Calculated properties

Calculations on the etch step (*Si)2(*SiI)SiI + I(g) → Si-I-Si, with the radical bridging the two atoms whose bond has parted (I• breaking the Si-Si back bond) on Si(100) 2×1 with both atoms of every dimer bearing one I (cell area 1.18 nm²) with r2SCAN+rVV10 (remark: not checked against measurements; includes the strain of a crowded layer; without the halogen atom's spin-orbit coupling) yield an adsorption energy of the reactant in the initial state, negative when bound of -0.55 eV. With DFT (LDA), we obtain for antipolar orthorhombic (Pbca) ZrO2 with Er on 6.25% of the cation sites and compensating vacancies on 1.56% of the O sites (clamped to the polar phase's (001) plane at -2% biaxial strain, in its own lowest orientation, one quasi-random Zr30Er2O63 cell) (remark: not checked against measurements) a relative energy with respect to the ferroelectric Pca2_1 film of -40.0 meV per formula unit. With BEEF-vdW on rescaled rev-vdW-DF2 geometries, we obtain for F diffusion into the Al/Ir-terminated IrAl(110) surface (most weakly bound F adatom at a coverage of 5.9 atoms/nm² (3 per cell), the rest remaining adsorbed, from its most stable surface site to its most stable subsurface site within 2.15 Å of the surface) (remark: not checked against measurements; a whole plane shifted sideways, so it may depend on the slab's size; the saddle leads to a state with another adatom moved) an overall activation energy (no ZPE) of 5.12 eV. Calculations on the reaction Ru(CH2CHCHCH2)(PhEt)* → Ru(CH2CHCCH2)(PhEt)* + H* on Ru(10-15) precovered with 1.2 PhEt per nm² (1.69 nm² cell, PhEt: ethylbenzene) with r2SCAN+rVV10//rev-vdW-DF2 (remark: the same calculation in rev-vdW-DF2 missed its lab check on clean surfaces' barriers; an adsorbate's ring lies on the surface, and has nearly left its metal) yield an activation energy (E_a) relative to the adsorbed reactant state of 0.66 eV. Calculations on a free-standing (100) film of 6 cation layers cut from β (C2/m) Ga2O3 (indexed on a 12.2 × 3.0 × 5.8 Å cell, 2×1 cell, with 5 H2O taken up on each face per 35 Å² cell) with r2SCAN+rVV10 (remark: not checked against measurements; some molecules are loosely bound and turn easily; sensitive to the arrangement of H; the k-mesh can miss a band edge) yield an E_EA from the bulk CB edge on the high-vacuum-level side of the film of 2.81 eV and a bulk-referenced electron affinity (lower-vacuum-level side) of 2.76 eV. With r2SCAN+rVV10, we obtain for wurtzite AlN co-doped with Zn (16.7% of cation sites) and Ti (16.7% of cation sites) ((0001) film, in-plane biaxial strain -1%, a single quasi-random Al32Zn8Ti8N48 configuration, best (lowest) unconstrained path found for reversing P in 48 f.u.) (remark: not checked against measurements) an energy barrier to polarisation reversal, ΔE_b of 89.1 meV per formula unit. With HISS, we obtain for O vacancy with 2 added F atoms near the monoclinic HfO2(001)/amorphous SiO2 interface (at a depth of 5.9 Å in monoclinic HfO2 from interface 1) (remark: one site in one model; shallow levels aren't counted; its depth differs with its charge) a stable charge state with the Fermi level at the VBM of monoclinic HfO2 of 2 e and a stable charge with the Fermi level at the CBM of monoclinic HfO2 of -2 e. With DFT-r2SCAN, we obtain for an O atom (bonded to 2 In and 2 Ga; to 2 In and 1 Ga without the defect; 3.15 Å from the defect) at interstitial H (charge -1; as a hydroxyl; nearest metals In at 2.6 Å, In at 2.6 Å, Ga at 2.7 Å, In at 2.7 Å and Ga at 3.0 Å) in a-In–Ga–Zn–O with cation ratio In:Ga:Zn = 3:2:1 (remark: not checked against measurements; a learned potential made the glass; it may ionize in a larger cell; metals trap two of the electrons, and in HSE06 such forms are almost never as stable as charge +1; without the cell's charged background, about 0.2 eV higher per unit of positive charge; with the core hole its sign may differ) an O 1s binding energy shift in the initial-state approximation, relative to the O mean in the pristine film of -0.06 eV and an O 1s binding energy shift without final-state effects, relative to the same atom in the absence of the defect of 0.09 eV. With DLPNO-CCSD(T)/CBS//B3LYP-D4 plus ωB97M-V/SMD solvation, we obtain for Si–Si bond cleavage in the silicon cluster model SiH3-SiH3 by OH⁻ in aqueous solution (+1 explicit H2O, [etchant] = 1 M, associative route) (remark: this method missed its lab check; with so few waters the separated reactants lie too high, so the etchant seems too reactive) a Gibbs free energy of association of the separated reactants into the reactant complex at 25 °C of 27.2 kJ/mol, a ΔG‡(TS1) vs. separated reactants (Si–O formation, 25 °C) of 39.9 kJ/mol, a free-energy difference at 25 °C (first intermediate, an adduct, minus separated reactants) of 14.6 kJ/mol, a ΔG_TS2 (Si-Si breaking, T = 25 °C, relative to the free reactants) of 25.0 kJ/mol, a Gibbs free energy of the second intermediate (bond cleaved, new group on the central atom) relative to the separated reactants at 25 °C of -4.5 kJ/mol and a ΔG(separated reactants → H-transfer TS3) at 25 °C of 1.2 kJ/mol. Calculations on Zr on Y's site next to Zr on Y's site in cubic Y2O3 in Ia-3 (charge -1, spin 1/2, on the Y site with 6 O at a mean 2.28 Å and the Y site with 6 O at a mean 2.28 Å, about C1 symmetry, nucleus: O with 1 Zr at 2.17 Å and 3 Y at 2.26 to 2.31 Å, 2.17 Å from the atom with the most spin) with DFT-HSE06 yield an atomic p spin population ρ_p (PAW sphere) of 0.010 electrons. With HSE06 on r2SCAN geometries, we obtain for an H atom (neighbours Ga at 1.64 Å (which has 3 O), Ga at 1.73 Å (3 O); nearest O at 2.31 and 2.55 Å) at an O vacancy holding one H (charge 0; as H on metal; the missing O was bonded to 2 Ga and 1 Zn; nearest metals Ga at 1.9 Å, Ga at 2.1 Å, Zn at 2.5 Å, Zn at 2.8 Å and Zn at 2.8 Å) in amorphous Ga-Zn oxide (Ga:Zn = 1:5) (remark: a learned potential made the glass; it may ionize in a larger cell; this form is never the stable one in HSE06) a s-like net spin within the atom's PAW radius of 0.001 electrons. With a mean-field microkinetic model on rev-vdW-DF2 (worse than guessing on published processes), we obtain for thermally activated ALD of Ir on the (111) face of iridium by dosing bis(ethene)(cyclopentadienyl)iridium and then N2O (doses: 10 Pa for 2 s then 100 Pa for 10 s, with 5 s purges) (remark: this model missed its lab check; the model has no sink for the precursor's carbon, so any that stays limits growth; etching; that may be false, as this functional puts deposition too far uphill; the outcome rests on a by-product's vapour pressure, which is very unsure; etching may be this functional's error) a net areal density of Ir atoms added per cycle at 400 °C of -0.28 atoms/nm². Calculations on a surface Co atom (bonded to 9 Co, and to Cl of the adsorbate; 0.2 Å above the adsorbate-free surface's top heavy atom; one of 3 alike) beside intact adsorbed AlCl3 on bare (0001)-oriented cobalt surface (1.19 nm⁻² coverage) with PBEsol ΔSCF on r2SCAN+rVV10 geometries (remark: its lab check passed, but had no case like this; at best metastable, as a reacted form is lower; about the mean of a spin-split line) yield a Co 2p3/2 relative binding energy (substrate line set to zero) of -0.21 eV. With DFT-r2SCAN, we obtain for an Al atom inserted into amorphous La2Hf2O7 (charge state +3, averaged over cells) (remark: a learned potential made the glass) a Bader charge on the aluminum (Al) atom before migration of 2.55 e, a total magnetic moment in the initial state of migration of 0.0 μB, a d_min(Al–X), X = any atom, migration initial state of 1.71 Å and a glass strain energy at the initial minimum of the migration path of 6.93 eV. With DFT-r2SCAN, we obtain for hexagonal HfB2 in P6/mmm a ΔH_f of -1.1 eV per atom. Measurements on it find a formation enthalpy of -336.1 kJ/mol. Calculations on Ce at the Si position in beta-Si3N4 with r2SCAN with HSE06 band edges (remark: not checked against measurements) yield a structural relaxation energy after a defect of charge -1 captures a hole of 1.26 eV and a spectral width of the emission at room temperature (h⁺ capture, initial q = -1) of 0.68 eV. Calculations on Au_3 on clean RuO2(110) (non-reacted adsorption configuration) with r2SCAN+rVV10 (remark: this method missed its lab check; the slab's magnetism may be an artefact) yield an energy change on going from the flat-lying to the heaped or upright form of -0.10 eV. Calculations on an extra Mo atom in amorphous Al2SiO5 (mean over cells' lowest sites) with DFT-r2SCAN (remark: not checked against measurements; a learned potential made the glass) yield a charge-state transition level (2+/3+) referenced to the VBM of 1.28 eV and a charge-state transition level (0/2+) referenced to the VBM of 2.83 eV. Calculations on an O atom (bonded to 4 In; 3.45 Å from the defect) at interstitial H (charge -1; as a hydroxyl; nearest metals In at 2.6 Å, In at 2.7 Å, In at 2.7 Å, In at 2.7 Å and In at 2.9 Å) in amorphous In2O3 with DFT-r2SCAN (remark: such values missed their lab check; a learned potential made the glass; it may ionize in a larger cell; metals trap two of the electrons, and in HSE06 such forms are almost never as stable as charge +1) yield a ¹⁷O quadrupole coupling C_Q (eQV_zz/h) of -1.09 MHz and an electric field gradient asymmetry parameter of 0.36. With DFT-HSE06, we obtain for Ga on Mg's site next to Sc on Mg's site in MgO in Fm-3m (in its lowest form at each charge) (remark: not checked against measurements) a lowest eigenvalue of the elastic dipole tensor in charge state 0 (positive for lattice expansion) of 11.3 eV, a middle principal value of the elastic dipole tensor P_ij at q = 0 (positive = expands the crystal) of 15.9 eV and a P_1 in the 0 charge state (elastic dipole principal values ordered P_1 ≥ P_2 ≥ P_3, positive for dilatation of the crystal) of 19.9 eV. With r2SCAN+rVV10, we obtain for the reaction O-SiMe2(OMe)* + H2O → O-SiMe2(OH)* + MeOH (co-reactant's ligand exchange; following O-H* + SiMe2(OMe)2 → O-SiMe2(OMe)* + MeOH; the grafted Si is bonded to one O of the surface) on α-cristobalite SiO2(101) with 4.9 single silanols per nm² (1.63 nm² cell) (remark: charges from the smooth valence density) a net charge on the reacting Si atom from Bader analysis of the transition state of 3.03 e. With RPBE, we obtain for Hf at the Σ13 (510)[001] symmetric tilt grain boundary in bcc Mo (one solute atom per 0.76 nm²) (remark: only its sign in r2SCAN was checked against measurements) a Rice-Wang change in cleavage work per impurity atom (negative when embrittling), impurity at its minimum-energy site on either cleaved surface of 0.23 eV. Calculations on a Lu–Sn defect pair (Lu_Hf–Sn_Hf) in monoclinic HfO2 (charge -1, atom: Lu with 7 O at 2.15 to 2.35 Å, part of the defect) with r2SCAN ΔSCF (remark: such values missed their lab check, which had only other elements) yield a Lu 4d binding energy minus that of lutetium substituting for hafnium in charge state -1 of 0.08 eV, a Lu 4d initial-state CLS vs. Lu_Hf (q = -1) of 0.07 eV and a core-hole screening contribution to the Lu 4d binding-energy shift with respect to substitutional Lu_Hf with charge -1 of 0.01 eV. Calculations on Na at an Ti site in a-Ti35Al15N50 (averaged over sites) with RPBE on r2SCAN geometries (remark: not checked against measurements; a learned potential made the glass) yield a ΔE_sub, reference: bulk Na, bulk Ti of 1.88 eV. Calculations on a surface Ta atom (bonded to 9 Ta, and to N of the adsorbate; 0.1 Å above the adsorbate-free surface's top heavy atom) beside reacted NO (split into N (on Ta) and O (on Ta)) on bare (110)-oriented tantalum surface (0.81 nm⁻² coverage) with PBEsol ΔSCF on r2SCAN+rVV10 geometries (remark: other products may be lower) yield a Ta 4f7/2 binding energy (referenced to the Fermi level, calibrated to one measured line) of 22.02 eV and a Ta 4f7/2 relative binding energy (substrate line set to zero) of 0.45 eV. Calculations on P/RuAl(110) (single adatom, bare surface) with rev-vdW-DF2 yield a nearest Ru neighbor distance at the minimum-energy binding site of 2.22 Å, a perpendicular height over the clean surface's highest atom, in the most favorable site of 1.63 Å, a q_Bader at the most stable adsorption site of -0.37 e and a size of the adatom's Hirshfeld spin moment at its lowest-energy binding site of 0.00 μB. Calculations on the gas-phase ligand exchange MoHCp(CO)3 + Al(CH3)3 → MoH(CH3)(CO)3 + Al(CH3)2Cp with collision-limit rate theory on r2SCAN-D4//ωB97X-D3(BJ) (remark: not checked against measurements; no saddle was found, and the real rate may be far lower) yield a log10 of an upper limit on the rate constant (cm³ molecule⁻¹ s⁻¹) at 100 °C in the high-pressure limit of -41.2, a log10 of an upper limit on the rate constant (cm³ molecule⁻¹ s⁻¹) at 200 °C in the high-pressure limit of -34.1, a log10 of an upper limit on the rate constant (cm³ molecule⁻¹ s⁻¹) at 300 °C in the high-pressure limit of -29.5 and a log10 of an upper limit on the rate constant (cm³ molecule⁻¹ s⁻¹) at 400 °C in the high-pressure limit of -26.2. Calculations on a substrate-free layer, 0.43 nm thick, parallel to the (10-10) plane of trigonal Al3Cu2 in P-3m1 (4 atomic planes, top and bottom surfaces terminated by aluminum) with DFT-r2SCAN yield a Fermi-level DOS per atom of 0.370 states/(eV atom). Calculations on the product complex of the gas-phase reaction Hf(MeCp)2(CH3)2 + SiH(NH2)3 → HfH(MeCp)(CH3)2 + Si(NH2)3(cyclo[C(CH3)CHCHCHCH]) (singlet; second reactant: a molecular model of a hydride on nitride; surface modeled: silicon nitride) with ωB97X-D3(BJ) yield a Mayer bond order of the longer additional Hf-N bond between the two reactants of 0.34 and a Hirshfeld charge of the first reactant fragment of -0.18 e. Calculations on a Fe–S defect pair (Fe_Ga–S_N) in wurtzite GaN (charge +1, spin 5/2, about C3v symmetry, nucleus: Ga with 4 N at 1.94 to 1.98 Å, 4.77 Å from the atom with the most spin) with DFT-HSE06 (remark: the isotropic part lacks core polarization) yield an A_iso(⁶⁹Ga) of 2.72 MHz and a dipolar hyperfine coupling T(⁶⁹Ga) (A∥ = A_iso + 2T) of 0.63 MHz. Calculations on Li diffusion by exchange with a vacancy in hexagonal NbB2 in P6/mmm (substitutional on the Nb site, paired with V_Nb) with RPBE on r2SCAN geometries (remark: not checked against measurements) yield an E_b(solute–vacancy), with E_b > 0 for attraction of 0.01 eV. With B2GP-PLYP-D3(BJ)//ωB97X-D3(BJ), we obtain for the gas-phase dissociative electron attachment e⁻ + MgCp(SiH3) → Mg(SiH3) + Cp⁻ (remark: not checked against measurements) a thermochemical onset at 0 K of 1.81 eV.